According to SG4, Sr6SnSiNF (F-43m) (remark: without LO-TO splitting) has a highest phonon wavenumber at q = 0 (without LO–TO splitting) of 394 1/cm. According to r²SCAN, CdZn3Se2Te2 (R3m) (+2.25% uniaxial strain along [11-20]) (remark: without LO-TO splitting) has a highest phonon wavenumber at q = 0 (without LO–TO splitting) of 222 1/cm. At the MACE-MPA-0 (machine-learned potential) level, Ga1 Hf1 Ta1 (Ima2) (remark: without LO-TO splitting) shows a highest phonon wavenumber at q = 0 (without LO–TO splitting) of 197 1/cm. At the LDA level, 1T-PtS₂ (+1.5% biaxial strain in the (10-10) plane) (remark: without LO-TO splitting) shows a highest phonon wavenumber at q = 0 (without LO–TO splitting) of 331 1/cm. In the lab, PtS2 (P-3m1) shows a highest zone-centre phonon of 343 cm⁻¹ (film, Raman). According to PBEsol, Al1 Nb1 Rh1 W1 (P4mm) (remark: without LO-TO splitting) has a highest phonon wavenumber at q = 0 (without LO–TO splitting) of 334 1/cm. At the PET-OMat-S (machine-learned potential) level, As1 Ca1 Ge1 Ru2 (I4mm) (+1% biaxial strain in the (100) plane, other dimensions held) (remark: without LO-TO splitting) shows a highest phonon wavenumber at q = 0 (without LO–TO splitting) of 271 1/cm. According to rVV10, S1 Se2 Y2 (R3̄m) (on the lattice of Bi2SSe2) (remark: without LO-TO splitting) has a highest phonon wavenumber at q = 0 (without LO–TO splitting) of 241 1/cm. At the HSE06 level, Heusler NbNi₂Ga (remark: without LO-TO splitting) shows a highest phonon wavenumber at q = 0 (without LO–TO splitting) of 205 1/cm. According to rVV10, Ti3S2Se3Te (P3m1) (+1.8% shear strain between [11-20] and [1-100]) (remark: without LO-TO splitting) has a highest phonon wavenumber at q = 0 (without LO–TO splitting) of 332 1/cm. According to HSE06, TiPtAl5 (P4/mmm) (remark: without LO-TO splitting) has a highest phonon wavenumber at q = 0 (without LO–TO splitting) of 345 1/cm. At the PBEsol level, Mo4 Nb1 V1 (Cmmm) (remark: without LO-TO splitting) shows a highest phonon wavenumber at q = 0 (without LO–TO splitting) of 273 1/cm. At the SevenNet-l3i5+D3(BJ) (machine-learned potential) level, Al1 In1 Se3 (C2/m) (at 6 GPa) (remark: doubtful: it relaxed to a cell whose proportions differ from the given one's by over 8%; without LO-TO splitting) shows a highest phonon wavenumber at q = 0 (without LO–TO splitting) of 421 1/cm. At the PBEsol level, SiSn (Amm2) (remark: without LO-TO splitting) shows a highest phonon wavenumber at q = 0 (without LO–TO splitting) of 384 1/cm. At the r²SCAN level, Cl1 O2 Rb1 (Cmcm) (remark: without LO-TO splitting) shows a highest phonon wavenumber at q = 0 (without LO–TO splitting) of 829 1/cm. According to PBEsol, Al1 B8 Hf2 Ta1 (P6/mmm) (remark: without LO-TO splitting) has a highest phonon wavenumber at q = 0 (without LO–TO splitting) of 881 1/cm. At the r²SCAN level, NbIrCo (P63/mmc) (+2.4% uniaxial strain along [11-20]) (remark: without LO-TO splitting) shows a highest phonon wavenumber at q = 0 (without LO–TO splitting) of 248 1/cm. At the SevenNet-0+D3(BJ) (machine-learned potential) level, InAl3Ga3P4Sb3 (Cm) (+3% biaxial strain in the (001) plane, other dimensions held) (remark: without LO-TO splitting) shows a highest phonon wavenumber at q = 0 (without LO–TO splitting) of 383 1/cm. According to PBEsol, Ba2 Bi2 O5 (Ima2) (remark: without LO-TO splitting) has a highest phonon wavenumber at q = 0 (without LO–TO splitting) of 562 1/cm. At the PBEsol level, Ca2 Ni1 Rh3 (R3̄m) (remark: without LO-TO splitting) shows a highest phonon wavenumber at q = 0 (without LO–TO splitting) of 268 1/cm. According to PET-OMAD-S (machine-learned potential), Al1 Ga1 S3 (R3c) (remark: without LO-TO splitting) has a highest phonon wavenumber at q = 0 (without LO–TO splitting) of 387 1/cm. According to r²SCAN+D3(BJ), Bi2 O7 Si2 (C2/m) (at 12 GPa) (remark: without LO-TO splitting) has a highest phonon wavenumber at q = 0 (without LO–TO splitting) of 1013 1/cm. According to PBEsol, Ba3Au2Zn2As4 (P-3m1) (+3% uniaxial strain along [1-100]) (remark: without LO-TO splitting) has a highest phonon wavenumber at q = 0 (without LO–TO splitting) of 198 1/cm. According to PBEsol, Au1 Cu1 Zr4 (I422) (remark: without LO-TO splitting) has a highest phonon wavenumber at q = 0 (without LO–TO splitting) of 247 1/cm. According to LDA, Ge1 S4 Sn1 (I4̄) (remark: doubtful: it relaxed to a cell whose proportions differ from the given one's by over 8%; without LO-TO splitting) has a highest phonon wavenumber at q = 0 (without LO–TO splitting) of 387 1/cm. According to r²SCAN, ZnCd4S2Se3 (R3m) (remark: without LO-TO splitting) has a highest phonon wavenumber at q = 0 (without LO–TO splitting) of 295 1/cm. At the PBEsol level, Hg1 Mg1 Te5 Zn3 (R3m) (remark: without LO-TO splitting) shows a highest phonon wavenumber at q = 0 (without LO–TO splitting) of 277 1/cm. At the PET-MAD-S 1.6 (machine-learned potential) level, Sc5Pd (C2/m) (remark: without LO-TO splitting) shows a highest phonon wavenumber at q = 0 (without LO–TO splitting) of 230 1/cm. At the r²SCAN+D3(BJ) level, Ba1 I1 Pb1 (R3̄m) (+2% uniaxial strain along [11-20]) (remark: without LO-TO splitting) shows a highest phonon wavenumber at q = 0 (without LO–TO splitting) of 118 1/cm. According to r²SCAN+rVV10, Hf1 Pt1 Se6 Zr1 (P3m1) (+0.5% biaxial strain in the (0001) plane) (remark: without LO-TO splitting) has a highest phonon wavenumber at q = 0 (without LO–TO splitting) of 264 1/cm. According to PBEsol, C1 N2 O2 Y2 (P6₃/mmc) (+2.25% uniaxial strain along [0001]) (remark: without LO-TO splitting) has a highest phonon wavenumber at q = 0 (without LO–TO splitting) of 2187 1/cm. According to r²SCAN, stannite Cu₂ZnGeSe₄ (remark: without LO-TO splitting) has a highest phonon wavenumber at q = 0 (without LO–TO splitting) of 264 1/cm. According to r²SCAN, Cd1 Mg3 S3 Se1 (Cm) (remark: without LO-TO splitting) has a highest phonon wavenumber at q = 0 (without LO–TO splitting) of 342 1/cm.